Crystal, Symmetry, Case, Functional, Remark, Result, expt.
CuP2, P21/c, holes, r²SCAN + SOC, "The undoped crystal's own electrons and holes change the coefficient by 10 μV/K or more up to 10¹⁸ per cm³ at 900 K, and the second set's often at heavier doping and lower temperature too. Those values hang on the gap, and on giving electrons and holes the same relaxation time. r2SCAN usually makes a gap too narrow. HSE06 gives these bands a gap of 1.52 eV", 300 K Seebeck coefficient when doped to 1e+18 carriers per cubic centimeter 592 μV K⁻¹; 300 K Seebeck coefficient when doped to 1e+19 carriers per cubic centimeter 395 μV K⁻¹; 300 K Seebeck coefficient when doped to 1e+20 carriers per cubic centimeter 208 μV K⁻¹; 300 K Seebeck coefficient when doped to 1e+21 carriers per cubic centimeter 73 μV K⁻¹, -
Ca3Se2S, P-3m1, at 300 K, r²SCAN+rVV10, -, lattice contribution to the thermal conductivity 9.6 W m-1 K-1; lattice contribution to thermal conductivity in the isotopically pure limit 10 W m-1 K-1; phonon thermal conductivity for a grain size of 100 nm 6.3 W m-1 K-1; lattice heat diffusivity 6.1 mm²/s; constant-volume volumetric heat capacity ρc_v 1.57 MJ/(m³ K); Cv-weighted anharmonic phonon linewidth as % of frequency 0.75, -
LaMg2NbN4, Pmn21, holes, HSE06 + SOC, -, 300 K Seebeck coefficient when doped to 1e+18 carriers per cubic centimeter 637 μV K⁻¹; 300 K Seebeck coefficient when doped to 1e+19 carriers per cubic centimeter 439 μV K⁻¹; 300 K Seebeck coefficient when doped to 1e+20 carriers per cubic centimeter 246 μV K⁻¹; 300 K Seebeck coefficient when doped to 1e+21 carriers per cubic centimeter 92 μV K⁻¹, -
MgMn(CO₃)₂, R3̄, -, r²SCAN+U, -, vibrational Helmholtz energy A_vib at 50 K 107 meV/atom; vibrational Helmholtz energy A_vib at 100 K 106 meV/atom; vibrational Helmholtz energy A_vib at 200 K 100 meV/atom; vibrational Helmholtz energy A_vib at 298 K 88 meV/atom; vibrational Helmholtz energy A_vib at 600 K 21 meV/atom; vibrational Helmholtz energy A_vib at 1000 K -117 meV/atom, -
B1 BaO, -, -, HSE06, -, optical permittivity ε_opt 3.67; optical refractive index 1.92; Δn 0.000; reflectivity below the band gap 0.099; electronic contribution to the polarizability 4.79 Å³ per formula unit, "electronic permittivity 3.83, refractive index 1.98 (at 589 nm, made by fusion)"
Zn₂In₂S₅, R3m, -, HSE06 + SOC, -, intrinsic carrier concentration ni at T = 600 K 7.9e+15 cm^-3; intrinsic carrier concentration ni at T = 900 K 2.3e+17 cm^-3, -
MgFeScO₄, Imma, -, r²SCAN+U, -, one-dimensional rms displacement of Mg atoms at 298 K 0.071 Å; one-dimensional rms displacement of Fe atoms at 298 K 0.062 Å; one-dimensional rms displacement of Sc atoms at 298 K 0.064 Å; one-dimensional rms displacement of O atoms at 298 K 0.070 Å, -
double perovskite La₂CoTiO₆, -, -, r²SCAN+U, -, La a-axis RMS displacement at 298 K 0.075 Å; √⟨u_b²⟩ of La at 298 K 0.077 Å; 298 K rms displacement ⟨u_c²⟩^(1/2) of lanthanum atoms 0.074 Å; Co a-axis RMS displacement at 298 K 0.066 Å; √⟨u_b²⟩ of Co at 298 K 0.067 Å; 298 K rms displacement ⟨u_c²⟩^(1/2) of cobalt atoms 0.067 Å, -